Computed values

Crystal	Symmetry	Case	Functional	Result	observed
cotunnite-type CaF2	-	-	r2SCAN	lowest Γ-point phonon frequency excluding acoustic modes (imaginary reported as negative) 89.65 cm^-1; isotropic average of the lattice thermal conductivity tensor at 300 K 2.873 W/m-K; Tr(κL)/3 at 300 K with zero isotopic mass variance 2.877 W/m-K	CaF2 (Fm-3m): thermal conductivity = 10 W/(m K) (295 K)
ZnZr3	Pmm2	-	PBEsol	lowest Γ-point phonon frequency excluding acoustic modes (imaginary reported as negative) 20.92 cm^-1	-
HfInPd2	P4/mmm	at the lattice parameters of Pd2InAl	MACE-MPA-0 (machine-learned potential)	lowest Γ-point phonon frequency excluding acoustic modes (imaginary reported as negative) 106.1 cm^-1	-
Cs2ZnO2	Ibam	-	SevenNet-0 (machine-learned potential)	lowest Γ-point phonon frequency excluding acoustic modes (imaginary reported as negative) 43.04 cm^-1	-
In2Al3Sb5	I-4m2	at 1 GPa	HSE06	lowest Γ-point phonon frequency excluding acoustic modes (imaginary reported as negative) 39.80 cm^-1	-
KSe2Sm	R-3m	-	PET-OMat-S (machine-learned potential)	lowest Γ-point phonon frequency excluding acoustic modes (imaginary reported as negative) 86.54 cm^-1	-
rocksalt CaO	-	[110]–[001] shear strain: +3%	PBEsol	lowest Γ-point phonon frequency excluding acoustic modes (imaginary reported as negative) 271.8 cm^-1	-
Ag8Al	I4/mmm	biaxial ε∥ = -3%, (110) plane	r2SCAN	lowest Γ-point phonon frequency excluding acoustic modes (imaginary reported as negative) 83.07 cm^-1	-
spinel CdIn2O4	Fd-3m	-	r2SCAN	lowest Γ-point phonon frequency excluding acoustic modes (imaginary reported as negative) 86.52 cm^-1; isotropic average of the lattice thermal conductivity tensor at 300 K 16.51 W/m-K; Tr(κL)/3 at 300 K with zero isotopic mass variance 16.65 W/m-K	-
NbNi2Si2	I4/mmm	on the lattice of ZrNi2Si2	PET-OMat-S (machine-learned potential)	lowest Γ-point phonon frequency excluding acoustic modes (imaginary reported as negative) 119.2 cm^-1	-
Ge2P3SbZn2	C2	-3.6% strain along [010], no Poisson relaxation	PET-MAD-S 1.6 (machine-learned potential)	lowest Γ-point phonon frequency excluding acoustic modes (imaginary reported as negative) 79.41 cm^-1	-
1T-PdSe2	P-3m1	[0001]–[1-100] shear strain: +2.25%	r2SCAN	lowest Γ-point phonon frequency excluding acoustic modes (imaginary reported as negative) 130.1 cm^-1	-